| Crystal | Space group | Method | Zero-point lattice expansion ΔV/V [% of volume] | 300 K volume [Å³/atom] | Density at 300 K [g/cm^3] | B_static [GPa] | B(0 K) [GPa] | B(300 K) [GPa] | observed |
|---|---|---|---|---|---|---|---|---|---|
| Mg2 Rh1 | I4/mmm | DFT-r2SCAN | 0.63 | 17.09 | 4.91 | 62 | 60 | 58 | - |
| Fe1 Ir3 | Pm-3m | DFT-r2SCAN | 0.27 | 13.89 | 18.90 | 304 | 300 | 294 | density 19.3 g/cm³ (chengdeite, X-ray density) |
| Pd16 S7 | I-43m | DFT-r2SCAN | 0.45 | 15.98 | 8.71 | 144 | 140 | 135 | volume 15.48 Å³/atom (diffraction) |
| As2 Eu1 Fe2 | I4/mmm | DFT-r2SCAN | 0.48 | 19.37 | 7.09 | 60 | 59 | 57 | volume 18.50 Å³/atom (diffraction), bulk modulus 39.3 GPa (tetragonal, powder, 300 K, high-pressure XRD) |
| ω-Ti | - | DFT-r2SCAN | 0.46 | 17.33 | 4.59 | 88 | 89 | 88 | bulk modulus 107 GPa (equation of state from high pressure-temperature diffraction); Ti (P63/mmc): volume 17.64 Å³/atom (diffraction); Ti (α, hexagonal, P63/mmc): density 4.5 g/cm³ |
| HfNi4P2 | P42/mnm | DFT-r2SCAN | 0.54 | 12.05 | 9.35 | 214 | 209 | 204 | - |
| L12 TaRh3 | - | DFT-r2SCAN | 0.28 | 14.53 | 13.99 | 285 | 282 | 277 | volume 14.38 Å³/atom (diffraction) |
| Ni2Zn3Ge | Fd-3m | DFT-r2SCAN | 0.56 | 13.17 | 8.12 | 140 | 137 | 131 | density 7.96 g/cm³ (Ni2SiZn3 type, X-ray density, X-ray diffraction) |
| Sb3 Zn1 Zr5 | P6_3/mcm | DFT-r2SCAN | 0.32 | 21.17 | 7.73 | 121 | 120 | 117 | - |
| Zr5Ge3 | P63/mcm | DFT-r2SCAN | 0.31 | 20.01 | 6.99 | 128 | 126 | 124 | density 7.29 g/cm³ (Mn5Si3 type, x-ray density) |
| La3Se4 | I-43d | r2SCAN+rVV10 | 0.36 | 26.92 | 6.46 | 70 | 69 | 66 | volume 26.56 Å³/atom (diffraction) |
| C49 HfSi2 | Cmcm | DFT-r2SCAN | 0.50 | 16.34 | 7.95 | 132 | 130 | 128 | volume 16.23 Å³/atom (diffraction), density 8.05 g/cm³ (C49, X-ray density) |
| WRu3 | P-6m2 | DFT-r2SCAN | 0.26 | 14.22 | 14.21 | 325 | 322 | 316 | - |
| tetragonal Zr2Cu | - | DFT-r2SCAN | 0.27 | 19.48 | 6.99 | 113 | 112 | 110 | volume 19.33 Å³/atom (diffraction) |
| Sc1 Te1 | P6_3/mmc | DFT-r2SCAN | 0.48 | 25.74 | 5.57 | 67 | 66 | 64 | volume 24.71 Å³/atom (293 K, diffraction); Sc1 Te1 (hexagonal, P63/mmc): density 5.65 g/cm³ (298 K) |
| B1 Ru1 | P-6m2 | DFT-r2SCAN | 0.62 | 10.14 | 9.16 | 321 | 314 | 311 | bulk modulus 261 GPa (powder) |
| Sc6Pd7Al16 | Fm-3m | DFT-r2SCAN | 0.57 | 16.68 | 4.97 | 122 | 120 | 117 | - |
| hcp Sc | P63/mmc | DFT-r2SCAN | 0.39 | 25.20 | 2.96 | 57 | 56 | 55 | volume 24.97 Å³/atom (diffraction), density 2.99 g/cm³ (hex), bulk modulus 56.6 GPa (CRC Handbook value) |
| Si3 Ti5 | P6_3/mcm | DFT-r2SCAN | 0.50 | 15.47 | 4.34 | 146 | 144 | 142 | volume 15.57 Å³/atom (diffraction), density 4.32 g/cm³ (hexagonal, X-ray density), bulk modulus 140 GPa (single crystal, Hill average of elastic constants measured by resonance) |
| L12 ScRh3 | - | DFT-r2SCAN | 0.36 | 14.93 | 9.83 | 204 | 201 | 196 | volume 14.83 Å³/atom (diffraction) |
| ZrTi3N4 | Pm-3m | DFT-r2SCAN | 0.71 | 10.36 | 5.83 | 279 | 272 | 268 | - |
| B33 HfPt | - | DFT-r2SCAN | 0.20 | 18.79 | 16.50 | 186 | 184 | 181 | HfPt (Pm-3m): volume 16.85 Å³/atom (diffraction) |
| cubic GeV4S8 | - | DFT-r2SCAN | 0.69 | 18.31 | 3.72 | 63 | 62 | 61 | density 3.932 g/cm³ (cubic, calculated from X-ray cell), bulk modulus 105 GPa (give or take 4, at room temperature, by x-ray diffraction under pressure, on a powder) |
| Ni4 Zn1 Zr1 | F-43m | DFT-r2SCAN | 0.45 | 12.73 | 8.51 | 187 | 183 | 179 | - |
| famatinite-type Cu3SbSe4 | - | DFT-r2SCAN | 0.47 | 22.88 | 5.70 | 65 | 64 | 62 | volume 22.59 Å³/atom (diffraction), density 6 g/cm³ (298 K, pycnometric) |
| Al1 C2 Ti3 | P6_3/mmc | DFT-r2SCAN | 0.65 | 12.79 | 4.21 | 167 | 163 | 161 | density 4.2 g/cm³ (312 MAX phase), bulk modulus 165 GPa (sound velocities) |
| Al2 N1 Nb3 | P4_132 | DFT-r2SCAN | 0.48 | 14.63 | 6.56 | 207 | 203 | 201 | density 6.61 g/cm³ (cubic, X-ray density from lattice parameter) |
| Te2 W1 | Pmn2_1 | r2SCAN+rVV10 | 0.17 | 26.51 | 9.17 | 30 | 29 | 28 | density 9.43 g/cm³ (orthorhombic, 298 K) |
| Ti6C2N | P42/mnm | DFT-r2SCAN | 0.61 | 12.94 | 4.64 | 201 | 196 | 195 | - |
| ZrTi2Ni9 | R-3m | DFT-r2SCAN | 0.48 | 12.00 | 8.25 | 202 | 199 | 194 | - |
| Ti3GaC2 MAX phase | - | DFT-r2SCAN | 0.62 | 12.60 | 5.21 | 171 | 167 | 164 | - |
| A15 V3Co | - | DFT-r2SCAN | 0.38 | 12.38 | 7.10 | 227 | 224 | 221 | - |